Within PET-OMat-S+D3(BJ) (machine-learned potential), Li2NbBiO6 [R-3, rhombohedral] (+0.8% (0001) biaxial strain) is found to have a volume of 11.5 Å³/atom. Within GGA-PBE, TiCo2PtSi4 [Pm, monoclinic] is found to have a shortest Pt–neighbor distance in the first coordination shell of 2.435 Å and a distance from Pt to its farthest first-shell neighbor of 2.891 Å. BaSrZr2O6 [Imm2, orthorhombic] (uniaxial [001] strain of +1.2%) was studied in GGA-PBE, where its strain energy E_s equals 1.435 meV atom⁻¹ and its uniaxial stress (tension positive) equals 2.705 GPa. Within GGA-PBEsol, TiNbO4 [Pca21, orthorhombic] (-3.6% (100) biaxial strain) is found to have a net magnetic moment μ of 0.10 Bohr magnetons per atom. 4H-silicon carbide ((0001)-plane biaxial strain: +2.4%, cell clamped out of plane) was studied in HSE06@PBE, where its calculated electronic band gap equals 3.04 eV. Experimentally, unstrained SiC (4H polytype, P63mc) has a band gap of 3.26 eV. Cu2AlGaO4 [P-3m1, trigonal] (-2% (0001) biaxial strain) was studied in TPSS, where its calculated electronic band gap equals 1.33 eV. As measured, unstrained CuAl0.5Ga0.5O2 (alloy, R-3m) has a band gap of 2.84 eV (optical absorption). Within r²SCAN+rVV10, Ta4GeC3 [P-43m, cubic] is found to have a Poisson's ratio from the Hill-averaged bulk and shear moduli of 0.441. Within GGA-PBE, ZrHfO4 [P-4m2, tetragonal] (uniaxial [110] strain of +2.4%) is found to have a mean lateral strain ε_lat of -0.429 %. Within LAK, HfV3O8 [Pm] is found to have a largest on-site spin moment of 1.124 Bohr magnetons. tetragonal La2CoO4 [I4/mmm] (spins ferromagnetic) was studied in GGA-PBE (remark: doubtful: the average over energy may be far from the value at the Fermi level itself, and can even change the other way), where its density of states within about 0.4 eV of the Fermi energy equals 0.316 states/eV per atom. AlB5N6 [R32, rhombohedral] (+1% (0001) biaxial strain) was studied in LDA, where its electron band mass equals 0.99 m₀. Within HSE06@PBE, MgZn3S4 [P-43m, cubic] (-1% (111) biaxial strain) is found to have a calculated direct gap E_g,dir of 3.389 eV. When Zn0.75Mg0.25S (alloy, P63mc) is measured, the band gap is 3.95 eV (film, 300 K, optical transmission).